DFT results

Compound  Symmetry  System  Method  Remark  Result  experiment
V4Os3Co  P4/mmm, tetragonal  -  optPBE-vdW  doubtful: it includes the strain energy of another functional's geometry  formation enthalpy -0.21 eV atom⁻¹  -
In4Al2P5As  P3m1, trigonal  -  r²SCAN  -  formation enthalpy -0.46 eV atom⁻¹  -
GeSi5  P2/c, monoclinic  biaxially strained by +3% in the (001) plane  LDA  -  atomic volume 20.9 Å³/atom  -
HfMnCoPt  Pmmm, orthorhombic  biaxially strained by +0.5% in the (001) plane  optB86b-vdW  -  electronic density of states near the Fermi level (within about 0.2 eV) 0.659 states/eV per atom; mean Fermi speed 3.535 10⁵ m/s; spin polarisation near the Fermi level -62.87 %; maximum spin magnetic moment on a single atom 3.045 μ_B  -
In  P63/mmc, hexagonal  -  PET-OMAD-S (machine-learned potential)  -  atomic volume 25.6 Å³/atom  In (I4/mmm): volume = 25.49 Å³/atom (diffraction)
La3CuO6  P2/m, monoclinic  -  GGA-PBEsol  -  lowest zone-center optical phonon frequency (negative if imaginary) 86.89 cm-1  -
Sc2Hf2Pd9Pt3  Fmm2, orthorhombic  -  PET-OMat-S (machine-learned potential)  -  atomic volume 16.1 Å³/atom  -
Pb5Se2I6  C2/m  -  rev-vdW-DF2  -  formation enthalpy -0.80 eV atom⁻¹  -